First-principles data

Crystal	Space group	Case	Functional	Remark	net magnetic moment μ [μ_B/atom]	measured
MnPt$_2$Sn	Fm-3m	-	r2SCAN	-	1.09	-
VTe$_2$	P6$_3$mc	at 2 GPa	r²SCAN+rVV10	doubtful	0.42	-
UHg2	P6/mmm	-	HSE06	-	1.11	-
TaMoCo5Cu	P4/mmm	-	PBEsol	-	0.04	-
Fe$_3$Sn$_2$	R-3m	+3% biaxial strain in the (0001) plane, other dimensions held	r2SCAN	-	1.42	Fe3Sn2 (R-3m): net moment = 1.26 μB/atom (roughly, at 5 K, by magnetometry, on a single crystal)
MnCo$_2$Pb	Fm-3m	-0.75% uniaxial strain along [001]	PBEsol	-	1.28	-
CsCl-type FeAl	-	+4.5% shear strain between [001] and [110]	HSE06	doubtful: the cells may be in different spin or electronic states, so their differences needn't come from the stated change	0.47	-
NpBr$_3$	P6$_3$/m	-	LDA+U	-	1.00	-
Co$_2$Pt$_4$Ni$_3$	C2/m	-	PBEsol	-	0.77	-
UNi$_2$P$_2$	I4/mmm	-	PBEsol+SOC	-	0.27	-
VNb2Pt2S10	P-3m1	-	r²SCAN+D3(BJ)	-	0.07	-
TiMn$_2$S$_6$	C2/m	-	rev-vdW-DF2+SOC	-	0.61	-
L12 Fe3Pt	Pm-3m	spins up-up-down	PBEsol	-	0.87	Fe3Pt (Cu3Au type, Pm-3m): saturation moment per atom = 2.24 μB (0 K, ordered state)
NaGdRuH$_6$	F-43m	-	r2SCAN	-	0.78	-
Mn$_2$S$_3$	R-3c	at 3 GPa	HSE06	-	0.00	-
Ba3IrO6	C2/m	+1.2% biaxial strain in the (010) plane	HSE06	doubtful: two programs disagree under PBEsol	0.30	-